Computed values

PET-OMat-S (machine-learned potential) gives NiIn$_3$ [P6$_3$/mmc] (remark: doubtful: it relaxed to a cell whose proportions differ from the given one's by over 8%) a mean atomic volume of 24.3 Å3/atom.
DFT-r2SCAN predicts that Cr2Re2O9 [Fdd2] has a magnetic moment of 0.00 μB per atom.
DFT-PBEsol predicts that Cd4MgSe2Te3 [Imm2] has a hole effective mass (harmonic mean over directions) of 0.203 m₀.
In experiments on Zr0.5Ti0.5O2 (Pbcn), the refractive index is 2.2 (film, at 500 nm). DFT-PBE gives ordered Zr$_{0.5}$Ti$_{0.5}$O$_2$ [Cmmm] (-0.8% biaxial strain in the (100) plane) a lowest zone-center optical phonon frequency (negative if imaginary) of -173.2 1/cm, an average electronic part of the relative permittivity of 6.422 and a direction-averaged n(0) of 2.534.
MACE-MPA-0 (machine-learned potential) gives Mg4HfSiO8 [C2/m] (at 4 GPa) a mean atomic volume of 10.7 Å3/atom.
DFT-PBEsol predicts that HfNb$_3$WC$_5$ [R3m] (+1% biaxial strain in the (0001) plane, other dimensions held) has a density of states within about 0.2 eV of the Fermi energy of 0.310 states/eV per atom, a strain energy E$_s$ of 4.964 meV per atom and an average in-plane stress (σ$_{xx}$ + σ$_{yy}$)/2 (tensile > 0) of 7.154 GPa.
r2SCAN+rVV10 predicts that LiLaVO$_4$ [P4/nmm] (no spin) (remark: doubtful) has a density of states within about 0.4 eV of the Fermi energy of 0.414 states/eV per atom.
Experiment gives unstrained Te (P3121) a band gap of 0.32 eV (298 K). PBE+D3(BJ) gives trigonal Te [P3121] (+2.25% shear strain between [1-100] and [11-20]) a theoretical band gap E$_g$ of 0.00 eV.
SevenNet-l3i5 (machine-learned potential) predicts that zinc-blende InAs [F-43m] (+0.75% biaxial strain in the (110) plane) has a strain energy E$_s$ of 0.895 meV per atom and an average in-plane stress (σ$_{xx}$ + σ$_{yy}$)/2 (tensile > 0) of 0.645 GPa.
EAM (force field) predicts that AgCuAl [C2/m] (+3% biaxial strain in the (001) plane) (remark: doubtful: it relaxed to a cell whose proportions differ from the given one's by over 8%) has a mean atomic volume of 15.7 Å3/atom.
SevenNet-0 (machine-learned potential) predicts that BaLaAlO$_4$ [I4mm] (on the lattice of SrLaAlO4) has a lowest zone-center optical phonon frequency (negative if imaginary) of 108.0 1/cm.
vdW-DF2 predicts that ordered WS$_{1.75}$Te$_{0.25}$ [Cm] (+0.8% uniaxial strain along [100]) has an electron band mass of 0.57 m₀.
EAM (force field) predicts that Ta$_2$WCo$_9$ [R3m] has a C$_{44}$ of 50.75 GPa, a Hill-averaged Poisson ratio of 0.395, a longitudinal wave velocity of the polycrystalline aggregate of 4.762 km s⁻¹, an aggregate shear-wave velocity V$_S$ of 1.983 km s⁻¹ and a Θ$_D$ (elastic) of 289.9 K.
DFT (LDA) gives K2PO3F [Pnma] (+2.4% uniaxial strain along [100], other dimensions held) a theoretical band gap E$_g$ of 4.31 eV.
DFT-PBE predicts that an ultrathin sheet of NbSnS$_4$ (-0.75% uniaxial strain in its plane, at right angles to a shortest lattice vector) has a theoretical band gap E$_g$ of 0.00 eV.
PET-MAD-S 1.6 (machine-learned potential) gives HfV4C3 [P63/mmc] (+2% uniaxial strain along [0001]) a mean atomic volume of 11.4 Å3/atom.
DFT-PBEsol gives a sheet of TeMoO6 (remark: doubtful) a VBM depth below vacuum of 7.98 eV.
GW (G0W0 from PBEsol) predicts that LiSbS$_2$ [R-3m] (+2% uniaxial strain along [11-20]) has a theoretical band gap E$_g$ of 1.37 eV.
When GaN (hexagonal, P63mc) is measured, the band gap is 3.4 eV. DFT (LDA) predicts that gallium mononitride [P6$_3$/mmc] has a theoretical minimum direct energy gap of 1.746 eV.
MACE-MPA-0 (machine-learned potential) gives La$_2$FeAlO$_6$ [R-3] (-1% biaxial strain in the (0001) plane) a mean atomic volume of 11.7 Å3/atom.
DFT-PBEsol gives ScGa$_2$In$_3$N$_6$ [Cm] a mean atomic volume of 13.8 Å3/atom.
When unstrained Sb2SeTe2 (R-3m) is measured, the band gap is 0.34 eV (296 K, optical transmission). PBE+D3(BJ) predicts that tetradymite-type Sb$_2$SeTe$_2$ (+1.5% biaxial strain in the (0001) plane, other dimensions held) has a theoretical band gap E$_g$ of 0.00 eV.
MACE-MPA-0 (machine-learned potential) predicts that PtPd$_3$Si$_4$ [Amm2] (remark: without LO-TO splitting) has a highest Γ-point phonon frequency of 342 1/cm.
DFT-PBEsol predicts that ZrW$_3$Si$_4$ [Pmm2] (+1% uniaxial strain along [010]) has a mean atomic volume of 15.3 Å3/atom.
In the lab, KBr (Fm-3m) at ambient pressure shows a melting point of 735 °C. DFT-r2SCAN gives rock-salt potassium bromide (at 4 GPa) a hole effective mass (harmonic mean over directions) of 1.119 m₀ and a m.p. of 1328 K.
PBE+D3(BJ) gives InTaCl$_8$ [P2] a calculated density of 3.456 g cm⁻³, a nearest-neighbor distance averaged over all atoms of 2.344 Å, a unit-cell edge length a of 5.907 Å, a b of 7.829 Å, a length of lattice vector c of 6.093 Å and a lattice angle β of the conventional cell of 98.90 °.
r2SCAN+SOC predicts that ThCu$_2$Sn$_2$ [P4/nmm] has a density of states within about 0.2 eV of the Fermi energy of 0.252 states/eV per atom.
MACE-MPA-0+D3(BJ) (machine-learned potential) gives SrAgPO$_4$ [Cmcm] an arithmetic mean of the Voigt and Reuss shear moduli of 22.15 GPa, an isotropic Young's modulus in the Voigt–Reuss–Hill (VRH) scheme of 61.16 GPa, a Hill-averaged Poisson ratio of 0.380, a longitudinal wave velocity of the polycrystalline aggregate of 4.872 km s⁻¹, an aggregate shear-wave velocity V$_S$ of 2.140 km s⁻¹ and a Θ$_D$ (elastic) of 296.8 K.
DFT-PBE gives TaNb2N3 [Immm] (at 2 GPa) a density of states within about 0.2 eV of the Fermi energy of 0.457 states/eV per atom.
HSE06@PBE gives W$_2$Mo$_2$SeTe$_7$ [P3m1] (-2% biaxial strain in the (0001) plane) a theoretical band gap E$_g$ of 0.92 eV.
DFT-PBE gives an ultrathin sheet of zirconium pentatelluride (+2.25% biaxial strain in its plane) (remark: doubtful) an E$_{vac}$ − E$_F$ of 4.55 eV.
DFT-PBE gives indium(II) selenide [P6$_3$/mmc] (remark: doubtful) a mean Fermi speed of 6.714 10⁵ m/s.